Calculated properties

Compound; Space group; System; Theory; Remark; Result; measured
TiSe2; -; 2D sheet; r2SCAN+D3(BJ); doubtful; frequency of the lowest Γ-point optical mode (negative values denote imaginary frequencies) 131.2 1/cm; -
ScCuSTe; Pmm2; -1% uniaxial strain along [001]; PET-OMat-S (machine-learned potential); -; frequency of the lowest Γ-point optical mode (negative values denote imaginary frequencies) 84.50 1/cm; -
ordered Si0.125Ge0.875; #215; +2% biaxial strain in the (110) plane, other dimensions held; Tersoff (force field); -; frequency of the lowest Γ-point optical mode (negative values denote imaginary frequencies) 154.3 1/cm; -
ordered Mg0.75Zn0.25O; #65; -0.8% uniaxial strain along [010]; DFT (PBEsol); -; frequency of the lowest Γ-point optical mode (negative values denote imaginary frequencies) 148.3 1/cm; -
TiMoRe2; #225; -3% biaxial strain in the (110) plane, other dimensions held; PET-OMat-S (machine-learned potential); -; frequency of the lowest Γ-point optical mode (negative values denote imaginary frequencies) 182.9 1/cm; -
BC2N; #17; -2.4% biaxial strain in the (010) plane; DFT (PBEsol); -; "frequency of the lowest Γ-point optical mode (negative values denote imaginary frequencies) 696.1 1/cm; average high-frequency dielectric constant 5.616"; -
CrB; #63; +2% uniaxial strain along [010], other dimensions held; DFT (PBEsol); -; frequency of the lowest Γ-point optical mode (negative values denote imaginary frequencies) 273.5 1/cm; -
Bi2SSeTe; -; 2D sheet, -1.5% biaxial strain in its plane; DFT (PBEsol); -; frequency of the lowest Γ-point optical mode (negative values denote imaginary frequencies) 43.38 1/cm; -
InBa2NbO6; #123; -; DFT (PBEsol); -; frequency of the lowest Γ-point optical mode (negative values denote imaginary frequencies) -196.6 1/cm; -
wurtzite ZnO; -; -1% uniaxial strain along [1-100]; Tersoff (force field); -; frequency of the lowest Γ-point optical mode (negative values denote imaginary frequencies) 110.3 1/cm; -
α-GeTe; #160; +1.5% biaxial strain in the (0001) plane, other dimensions held; revPBE; -; frequency of the lowest Γ-point optical mode (negative values denote imaginary frequencies) 64.60 1/cm; -
cubic perovskite RbZnF3; -; +1% biaxial strain in the (111) plane; DFT (PBE); -; "frequency of the lowest Γ-point optical mode (negative values denote imaginary frequencies) 106.1 1/cm; average high-frequency dielectric constant 2.499; long-wavelength refractive index n∞ averaged over polarisation directions 1.581; refractive index difference ne − no -0.003"; unstrained RbZnF3 (Pm-3m): refractive index = 1.508 (powder, at 589 nm, grain immersion)
hexagonal-diamond Ge; P63/mmc; at 1.5 GPa; PET-MAD-S 1.6 (machine-learned potential); -; frequency of the lowest Γ-point optical mode (negative values denote imaginary frequencies) 59.73 1/cm; -
alpha-Zr; P63/mmc; -; DFT (PBEsol); -; frequency of the lowest Γ-point optical mode (negative values denote imaginary frequencies) 68.15 1/cm; -
CaCO3; #167; at 5 GPa; MACE-MPA-0 (machine-learned potential); -; frequency of the lowest Γ-point optical mode (negative values denote imaginary frequencies) 92.34 1/cm; -
Sr2CaWO6; Pmmn; -; MACE-MPA-0 (machine-learned potential); -; frequency of the lowest Γ-point optical mode (negative values denote imaginary frequencies) -159.6 1/cm; -
InAl2P2As; #156; +2.25% shear strain between [1-100] and [11-20]; DFT (PBE); -; frequency of the lowest Γ-point optical mode (negative values denote imaginary frequencies) 54.93 1/cm; -
NaCl-type AgCl; -; +2.4% biaxial strain in the (111) plane; MACE-MPA-0 (machine-learned potential); -; frequency of the lowest Γ-point optical mode (negative values denote imaginary frequencies) 73.13 1/cm; -
matlockite-type BaFI; P4/nmm; -2.25% uniaxial strain along [110], other dimensions held; DFT (r2SCAN); -; "frequency of the lowest Γ-point optical mode (negative values denote imaginary frequencies) 65.60 1/cm; average high-frequency dielectric constant 3.519; long-wavelength refractive index n∞ averaged over polarisation directions 1.876"; -
hexagonal perovskite RbNiCl3; -; -0.75% biaxial strain in the (0001) plane; SevenNet-l3i5 (machine-learned potential); -; frequency of the lowest Γ-point optical mode (negative values denote imaginary frequencies) 40.71 1/cm; -
ordered Si0.5Ge0.5; #119; +2% uniaxial strain along [110]; DFT (PBEsol); -; frequency of the lowest Γ-point optical mode (negative values denote imaginary frequencies) 78.14 1/cm; -
FePd; #166; -; MEAM (force field); -; frequency of the lowest Γ-point optical mode (negative values denote imaginary frequencies) 90.82 1/cm; -
Ag2CuBi; #156; -; MACE-MPA-0 (machine-learned potential); -; frequency of the lowest Γ-point optical mode (negative values denote imaginary frequencies) 34.67 1/cm; -
RuAl2; #139; -1% biaxial strain in the (001) plane; DFT (PBEsol); -; frequency of the lowest Γ-point optical mode (negative values denote imaginary frequencies) 255.5 1/cm; -